Simulation summary

crystal; space group; case; functional; remark; result; observed
MoW2S9; Cmmm; at 2 GPa; DFT-PBEsol; -; "lattice constant a 8.950 Å; length of lattice vector b 15.49 Å; c lattice constant 4.601 Å; ρ 3.917 g/cm³; ⟨d_NN⟩ 2.305 Å; shortest W–neighbor distance in the first coordination shell 2.300 Å"; -
WCu; P4/nmm, no. 129; -; PET-OMat-S (machine-learned potential); without LO-TO splitting; ω_max(Γ) 224 cm^-1; -
InSbSeTe2; Cm, no. 8; -; DFT-r2SCAN; -; m_e* 0.22 m_e; -
CdZn2SeTe2; Cm, no. 8; (010) in-plane biaxial strain of +2.4%; PBE0@PBE; -; calculated E_g (direct) 1.871 eV; -
InAl2P3; P3m1; +2% uniaxial strain along [1-100], other dimensions held; LAK; -; calculated energy gap 2.0 eV; -
ordered Sn0.5Si0.5O2; Cmmm, no. 65; +3.6% [100]/[001] shear strain; HSE06@PBE; -; calculated E_g (direct) 3.651 eV; -
ordered SnZr0.5Ti0.5O3; Amm2, no. 38; -; SevenNet-l3i5 (machine-learned potential); -; lowest ω_opt(Γ) (< 0 if imaginary) -116.3 cm^-1; -
SnWO5; I4mm, no. 107; -; DFT-r2SCAN; -; enthalpy of formation -1.8 eV atom⁻¹; -
columbite TiO2; -; (001) in-plane biaxial strain of -1.5%; Buckingham (force field); -; atomic volume 10 Å³ per atom; unstrained TiO2 (P42/mnm): volume 10.41 Å³/atom (diffraction)
ordered GaSe0.5S0.5; -; nanosheet; PBE+D3(BJ); -; in-plane ⟨Y_2D⟩ 74.15 N/m; -
Mn3FeGe2O8; Imma, no. 74; -; PBE+U; -; max. atomic spin moment m_s 4.620 Bohr magnetons; -
PtNi5; Pmmm, no. 47; -1% axial strain in the [001] direction; PET-OMat-S (machine-learned potential); -; "strain energy 0.800 meV/atom; axial stress under uniaxial loading (tensile positive) -2.277 GPa"; -